Computed values

tantalum ruthenium boride Ta3Ru5B2 (P4/mbm), Hf_Ta center (8-fold site), 1 out of 12 / GGA-PBE / a 9.440 Å / lattice constant c 3.025 Å / avg. dopant–NN distance (8 neighbors) 2.671 Å / volume change per atom 0.390 %
L12 MnPt3 (Pm-3m), Ag_Mn center, 1 out of 8 / GGA-PBE / a 3.933 Å / avg. dopant–NN distance (12 neighbors) 2.821 Å / volume change per atom 0.561 %
indium aluminum nitride InAlN2 (Pmc2_1) / GGA-PBEsol / a 3.297 Å / unit cell dimension b 5.758 Å / lattice constant c 5.377 Å / ρ 5.525 g/cm3 / mean nearest-neighbour distance 1.960 Å / smallest interatomic separation 1.891 Å
cadmium(II) telluride (CdTe) (P3m1) / GGA-PBEsol / a 4.585 Å / lattice constant c 7.519 Å
V6GaSi (Pm-3), Cu substituting for Ga, 1 in 4 / GGA-PBEsol / a 4.693 Å / avg. dopant–NN distance (12 neighbors) 2.627 Å / volume change per atom -0.573 %
titanium nickel silicide TiNiSi4 (R-3m), Co_Ni center, 1 out of 4 / GGA-PBEsol / a 3.634 Å / lattice constant c 22.67 Å / avg. dopant–NN distance (8 neighbors) 2.299 Å / volume change per atom -0.278 %
ε-FeSi-type nickel monosilicide, As_Si center, 1 out of 16 / GGA-PBEsol / a 4.490 Å / avg. dopant–NN distance (7 neighbors) 2.502 Å / volume change per atom 1.494 %
Li3TlTe3 (Pm-3m) / r2SCAN meta-GGA / a 5.990 Å
Ge5HfN8 (Pm) / GGA-PBE / a 8.204 Å / unit cell dimension b 3.168 Å / lattice constant c 8.239 Å
PtHgIn (P42/mmc), Au substituting for Pt, 25% Au / GGA-PBEsol / a 4.509 Å / lattice constant c 6.505 Å / avg. dopant–NN distance (8 neighbors) 2.828 Å / volume change per atom 1.545 %
In6Se5S (Cm) / r²SCAN+D3(BJ) / a 20.76 Å / unit cell dimension b 3.998 Å / lattice constant c 8.709 Å / ρ 5.316 g/cm3 / mean nearest-neighbour distance 2.614 Å / angle between the a and c axes of the conventional cell 105.4 degrees
molybdenum tantalum telluride MoTaTe4 (P-6m2) / rev-vdW-DF2 / a 3.606 Å / lattice constant c 13.90 Å
Al2AsBi (P3m1) / GGA-PBE / a 4.281 Å / lattice constant c 7.073 Å
indium gallium aluminum antimonide InGaAlSb3 (P1) / r2SCAN meta-GGA / a 4.429 Å / unit cell dimension b 7.307 Å / lattice constant c 11.74 Å
Ti2TaN3 (P-3m1) / GGA-PBEsol / a 3.016 Å / lattice constant c 14.82 Å
silver orthovanadate (Ag3VO4) (P-1), Pb_Ag center (4-fold site), 1 out of 12 / r2SCAN meta-GGA / a 4.993 Å / unit cell dimension b 5.613 Å / lattice constant c 9.800 Å / avg. dopant–NN distance (4 neighbors) 2.505 Å / volume change per atom 1.986 %
2H-tungsten(IV) sulfide (P6_3/mmc), at a (0001) biaxial strain of +3% / PBE+D3(BJ) / a 3.248 Å / lattice constant c 12.02 Å [observed: unstrained WS2 (tungstenite, P63/mmc): a = 3.154, c = 12.362 Å]
CrNbS2Se2 (P2/m) / rev-vdW-DF2 / a 5.791 Å / unit cell dimension b 3.399 Å / lattice constant c 5.958 Å / ρ 5.198 g/cm3 / mean nearest-neighbour distance 2.430 Å / angle between the a and c axes of the conventional cell 91.05 degrees
BiAgSeTe (R3m) / GGA-PBE / a 4.318 Å / lattice constant c 20.45 Å
Zr-Co compound ZrCo2 (Fd-3m), Ir_Co center, 1 out of 16 / GGA-PBEsol / a 6.832 Å / avg. dopant–NN distance (6 neighbors) 2.472 Å / volume change per atom 1.593 %
skutterudite LaRu4P12 / r2SCAN meta-GGA / a 8.085 Å [observed: a = 8.056 Å]
rutile germanium(IV) oxide (P4_2/mnm), Sb_Ge center, doped with 12.5% antimony / GGA-PBEsol / a 4.501 Å / lattice constant c 2.955 Å / volume change per atom 5.862 %
Ni-Cu compound NiCu2, thin film exposing the (010) face, ca. 11 Å thick / GGA-PBEsol / a 2.490 Å / unit cell dimension b 7.477 Å / mean nearest-neighbour distance 2.458 Å / distance between the outermost atomic planes 8.759 Å
Zn2SSe (R3m) / GGA-PBEsol / a 3.887 Å / lattice constant c 19.07 Å
AlB3N4 (P-4m2) / r2SCAN meta-GGA / a 2.671 Å / lattice constant c 7.766 Å
PdNiSi2 (Pmm2), C substituting for Si (next to 2 Ni, 4 Pd and 4 Si), 6.25% C / r2SCAN meta-GGA / a 3.199 Å / unit cell dimension b 3.197 Å / lattice constant c 4.971 Å / avg. dopant–NN distance (10 neighbors) 2.550 Å / volume change per atom -1.010 %
GeSi2O6 (C2), Sb_Ge center, 1 out of 4 / DFT-LDA / a 8.574 Å / unit cell dimension b 4.867 Å / lattice constant c 5.600 Å / avg. dopant–NN distance (4 neighbors) 1.962 Å / volume change per atom 3.716 %
Ce2O3 (P-3m1) / GGA-PBEsol / a 3.789 Å / lattice constant c 5.933 Å / ρ 7.389 g/cm3 / mean nearest-neighbour distance 2.357 Å / smallest interatomic separation 2.290 Å [observed: a = 3.891, c = 6.059 Å (hexagonal), density = 6.86 g/cm³ (hexagonal, 298 K)]
cesium strontium vanadium oxide Cs2SrV4O12 (P4/mmm), F_O center (2-fold site), doped with 4.17% fluorine / GGA-PBE / a 8.019 Å / lattice constant c 5.705 Å / avg. dopant–NN distance (2 neighbors) 1.963 Å / volume change per atom 0.634 %
MnP-type nickel monogermanide / GGA-PBE / a 5.401 Å / unit cell dimension b 3.479 Å / lattice constant c 5.849 Å / ρ 7.938 g/cm3 / mean nearest-neighbour distance 2.355 Å / smallest interatomic separation 2.355 Å [observed: a = 5.4, b = 3.45, c = 5.85 Å (powder, X-ray diffraction, on the paper's own axes)]
NbNiAl2 (I-4m2) / GGA-PBEsol / a 3.773 Å / lattice constant c 8.097 Å / ρ 5.923 g/cm3 / mean nearest-neighbour distance 2.668 Å / smallest interatomic separation 2.668 Å
elemental iron (Fe) (Fm-3m) / GGA-PBEsol (remark: doubtful) / a 3.402 Å / ρ 9.418 g/cm3 / mean nearest-neighbour distance 2.406 Å / smallest interatomic separation 2.406 Å [observed: Fe (Fm-3m): a = 3.577 Å (nanostructure); Fe (bcc, Im-3m): density = 7.9 g/cm³ (298 K)]